Calculations on CdSiO<sub>3</sub> (space group R32) with LDA+U yield a calculated maximum bandgap in the neighbourhood of the Fermi energy of 1.506 eV and a calculated E<sub>LUMO</sub> − E<sub>HOMO</sub> of 1.506 eV. When CdSiO3 (P21/c) is measured, the band gap is 5.1 eV (powder, 10 K, synchrotron UV-VUV luminescence excitation edge). With HSEsol, we obtain for KPd<sub>2</sub>O<sub>3</sub> (space group R-3m) a calculated maximum bandgap in the neighbourhood of the Fermi energy of 1.783 eV and a calculated E<sub>LUMO</sub> − E<sub>HOMO</sub> of 1.783 eV. Calculations on Mn substituting for Sc (site 1 of 2) in Sc2PbSnO6 (space group R3) (1 in 6) with r2SCAN yield a calculated maximum bandgap in the neighbourhood of the Fermi energy of 1.523 eV and a calculated E<sub>LUMO</sub> − E<sub>HOMO</sub> of 0.000 eV. With PBE, we obtain for a neutral silicon vacancy (V<sub>Si</sub>) (site 5 of 5) in ordered Ge<sub>0.5</sub>Si<sub>2.5</sub>N<sub>4</sub> (space group Pm) (28-atom cell) a calculated maximum bandgap in the neighbourhood of the Fermi energy of 3.692 eV and a calculated E<sub>LUMO</sub> − E<sub>HOMO</sub> of 0.000 eV. With HSE06, we obtain for a freestanding sheet of GeS<sub>2</sub> a calculated maximum bandgap in the neighbourhood of the Fermi energy of 2.541 eV and a calculated E<sub>LUMO</sub> − E<sub>HOMO</sub> of 2.541 eV. Calculations on B2 KBr with r2SCAN yield a calculated maximum bandgap in the neighbourhood of the Fermi energy of 4.775 eV and a calculated E<sub>LUMO</sub> − E<sub>HOMO</sub> of 4.775 eV. Measurements on KBr (Fm-3m) find a band gap of 7.5 eV. Calculations on NaLaOSe (space group R3m) with PBE yield a calculated maximum bandgap in the neighbourhood of the Fermi energy of 2.079 eV and a calculated E<sub>LUMO</sub> − E<sub>HOMO</sub> of 2.079 eV. With PBE0@PBE, we obtain for ordered Bi<sub>2</sub>S<sub>1.5</sub>Te<sub>1.5</sub> (space group Cm) a calculated maximum bandgap in the neighbourhood of the Fermi energy of 1.029 eV and a calculated E<sub>LUMO</sub> − E<sub>HOMO</sub> of 1.029 eV. In experiments on Bi2S1.5Te1.5 (alloy, R-3m), the band gap is 0.2 eV (ARPES at 10-80 K). With GFN1-xTB (tight binding), we obtain for neutral antisite silicon on the germanium sublattice (Si<sub>Ge</sub>) (site 2 of 4) in ordered Ge<sub>0.8</sub>Si<sub>0.2</sub> (space group C2/m) (30-atom cell) a calculated maximum bandgap in the neighbourhood of the Fermi energy of 0.325 eV and a calculated E<sub>LUMO</sub> − E<sub>HOMO</sub> of 0.325 eV. In experiments on undoped Ge0.8Si0.2 (diamond, random alloy, Fd-3m), the band gap is 0.85 eV (300 K). Calculations on ordered Hf<sub>0.25</sub>Ti<sub>0.75</sub>O<sub>2</sub> (space group Cm) with PBE+U yield a calculated maximum bandgap in the neighbourhood of the Fermi energy of 3.279 eV and a calculated E<sub>LUMO</sub> − E<sub>HOMO</sub> of 3.279 eV. Calculations on In<sub>2</sub>GaAlN<sub>4</sub> (space group Cm) with PBE+D3 yield a calculated maximum bandgap in the neighbourhood of the Fermi energy of 0.871 eV and a calculated E<sub>LUMO</sub> − E<sub>HOMO</sub> of 0.871 eV. Calculations on a freestanding sheet of HfSSe (under +2.4% of biaxial strain in its plane) with HSE03 yield a calculated maximum bandgap in the neighbourhood of the Fermi energy of 1.625 eV and a calculated E<sub>LUMO</sub> − E<sub>HOMO</sub> of 1.625 eV.